Simulation summary

Compound, Space group, Case, Method, Remark, Result, observed
PtNiGeSi, "Pmm2, #25", -, WC, -, density of states within about 0.2 eV of the Fermi level 0.229 states/eV per atom; mean Fermi velocity 6.515 10⁵ m/s, -
TiN, "P63/mmc, #194", "neutral V_Ti, 36-site supercell", DFT-PBEsol, -, mean outward shift of the defect site's first shell of neighbours 0.078 Å; largest shift of a host atom 0.081 Å, -
GeSiO4, "Pmn21, #31", "neutral V_Ge, 48-site supercell", DFT-PBEsol, "doubtful: the moment doesn't fit the electron count, so bands are partly filled on this k-mesh", net spin moment of the cell 2.726 μB; largest spin moment on one atom 0.341 μB, -
GaAl3N3P, "P3m1, #156", "neutral P_Al (next to 1 N), pure-element reservoirs, 32-atom supercell", DFT-r2SCAN, doubtful: it includes the strain energy of another functional's geometry, formation energy 0.62 eV, -
zinc blende BN, -, "(110) surface plane, thickness t = 11.5 Å", HSEsol, -, calculated smallest direct gap 4.374 eV, "BN (hexagonal (layered), P63/mmc): smallest direct gap = 6.42 eV (film, 300 K, photocurrent excitation spectroscopy)"
Al2Cu, "P-3m1, #164", "(10-10) surface plane, thickness t = 9.8 Å", DFT-PBEsol, -, surface energy 1.22 J/m², -
3C-AlN, -, "(110) surface plane, thickness t = 14.0 Å", r2SCAN+D3(BJ), -, ionization potential 5.85 eV, "AlN (P63mc): ionisation energy = 9.5 eV (air-exposed epitaxial film, unchanged after sputter and anneal, synchrotron ARUPS)"
GaAlO3, "R3c, #161", -, PET-OMAD-S (machine-learned potential), -, volume 9.1 Å³ per atom, -
rutile-type IrO2, -, "neutral V_O, 24-atom supercell, O-rich conditions", MACE-MPA-0 (machine-learned potential), -, formation energy 3.86 eV, -
Hf4S4Te3Se, "Cm, #8", -, PBE+D3(BJ), -, density 7.062 g/cm³; mean distance to the nearest neighbour 2.620 Å; lattice constant a 12.84 Å; lattice constant b 7.445 Å; lattice constant c 8.770 Å; β of the conventional cell 133.0 °, -
HfSn3S4Se4, "Pm, #6", "isolated sheet, N = 2 layers", HSE06@PBE, -, calculated smallest direct gap 1.579 eV, -
Mg3ZnCd2Te6, "P31m, #157", -, PET-OMat-S (machine-learned potential), -, shear modulus (Hill average) 13.63 GPa; Young's modulus (Hill average) 36.24 GPa; highest zone-centre vibration of the computed cell 243.4 cm⁻¹; energy of mixing from MgZnTe2 and MgCdTe2 in the P3m1 structure -3.096 meV/atom; Poisson's ratio (Hill average) 0.329; longitudinal speed of sound in a polycrystal 3.426 km/s, -